Ni was studied in GGA-PBEsol (remark: doubtful), where its elastic stiffness coefficient c$_{12}$ equals 185.2 GPa, its VRH Poisson's ratio equals 0.296 and its v$_{L}$ (polycrystal) equals 6.319 km s⁻¹. In the lab, it shows a C12 of 147.3 GPa (cubic, single crystal, 298 K), a Poisson's ratio of 0.31 (fcc, 298 K) and a longitudinal speed of sound of 5.63 km/s (polycrystal, 293 K). bcc Fe (Im$\bar{3}$m) was studied in GGA-PBEsol, where its elastic stiffness coefficient c$_{12}$ equals 178.5 GPa, its elastic stiffness coefficient c$_{44}$ equals 131.4 GPa, its maximum atom-resolved spin moment equals 2.140 μ_B, its VRH Poisson's ratio equals 0.301, its v$_{L}$ (polycrystal) equals 6.609 km s⁻¹ and its v$_{t}$ (polycrystal) equals 3.529 km s⁻¹. In the lab, it shows a C12 of 146.5 GPa (α, single crystal, 293 K, ultrasonic), a C44 of 116 GPa (α, 298 K), an ordered moment of 2.2 μB (bcc, for Fe, 0 K, neutron diffraction), a Poisson's ratio of 0.29 (α, 298 K), a longitudinal speed of sound of 5.95 km/s (polycrystal, 295 K) and a transverse speed of sound of 3230 m/s (from measured elastic properties). Within r²SCAN, Co (Fm$\bar{3}$m) is found to have an elastic stiffness coefficient c$_{12}$ of 170.7 GPa, an elastic stiffness coefficient c$_{44}$ of 159.8 GPa, a maximum atom-resolved spin moment of 1.909 μ_B, a VRH Poisson's ratio of 0.285, a v$_{L}$ (polycrystal) of 6.190 km s⁻¹ and a v$_{t}$ (polycrystal) of 3.395 km s⁻¹. In the lab, it shows a C12 of 160 GPa (298 K), a C44 of 92 GPa (298 K) and a Poisson's ratio of 0.337 (β (fcc), 298 K). In the lab, Co (P63/mmc) shows a longitudinal speed of sound of 5.73 km/s (polycrystal) and a transverse speed of sound of 3000 m/s. In the lab, Co (cubic close-packed (fcc), nanocrystalline, Fm-3m) shows an ordered moment of 1.8 μB (film, 21.6 nm, for Co, 300 K, SQUID magnetometry).